cubic strontium manganese trioxide / GGA-PBEsol (remark: not the ground state) / lattice constant a: 3.790 Å / density: 5.814 g/cm³ / mean distance to the nearest neighbour: 2.052 Å [measured: a = 3.799 Å (polycrystal, 95.8% dense, 170 K, X-ray diffraction)]
ordered MoReS2.5Se1.5 (Cm), +2.4% biaxial strain in the (100) plane / PBE+D3(BJ) / volume: 18.5 Å³ per atom
ordered BaZr0.5Ti0.5Se3 (P-3m1), at 4.5 GPa / LAK / calculated band gap: 0.00 eV
PbNbCSn (P3m1) / DFT-LDA / density of states within about 0.4 eV of the Fermi level: 0.534 states/eV per atom
AlGaO3 (R32) / DFT-LDA / mean electron effective mass: 0.32 electron masses
GaMn (Pm-3m) / SCAN (remark: not the ground state) / density of states within about 0.4 eV of the Fermi level: 0.589 states/eV per atom / largest spin moment on one atom: 3.650 μB
AlCoAg2 (P4/mmm), at 4 GPa / GGA-PBEsol / lattice constant a: 3.743 Å / lattice constant c: 3.964 Å / density: 9.019 g/cm³ / mean distance to the nearest neighbour: 2.647 Å / shortest distance from Al to its first shell of neighbours: 2.647 Å / longest distance from Al to its first shell of neighbours: 2.726 Å
ordered Ta0.5Nb0.5As0.5P0.5 (Imm2), -0.8% uniaxial strain along [010] / GGA-PBEsol / density of states within about 0.2 eV of the Fermi level: 0.146 states/eV per atom / energy relative to the unstrained cell: 0.725 meV/atom / uniaxial stress, positive in tension: -1.719 GPa
ordered W0.5Mo0.5O3 (P4cc) / LAK (remark: doubtful) / hole mass (harmonic mean over directions): 3.428 m_e
ordered W0.5Mo0.5S2, two-dimensional structure / GGA-PBE / ionization potential: 5.64 eV
RuMn (Amm2), on the lattice of MnNi / r²SCAN / density of states within about 0.4 eV of the Fermi level: 0.899 states/eV per atom
AlGa2ScO6 (Cm) / RPBE / calculated band gap: 3.24 eV